Computed values

[DFT-r2SCAN] Hf2VNbN4 [#187], constrained to the Hf2TaNbN4 lattice: mean NN distance = 2.213 Å, average of the 6 shortest interatomic distances from the V site = 2.166 Å
[DFT (LDA)] cubic CsPbF3 [Pm-3m]: volume = 21.2 Å³/atom; vs experiment: volume 22.12 Å³/atom (diffraction)
[MACE-MPA-0 (machine-learned potential)] PtCoO2 delafossite: volume = 10.9 Å³/atom
[PET-OMat-S (machine-learned potential)] Zr4PtZn [#12] (remark: without LO-TO splitting): ω_max(Γ) = 213 cm⁻¹